Calculated properties

r2SCAN meta-GGA gives Zn₄NaAs₃ (No. 166) (-0.8% uniaxial strain along [11-20]) a volume of 20 Å³/atom. When unstrained Zn4NaAs3 (R-3m) is measured, the volume is 20.61 Å³/atom (200 K, diffraction).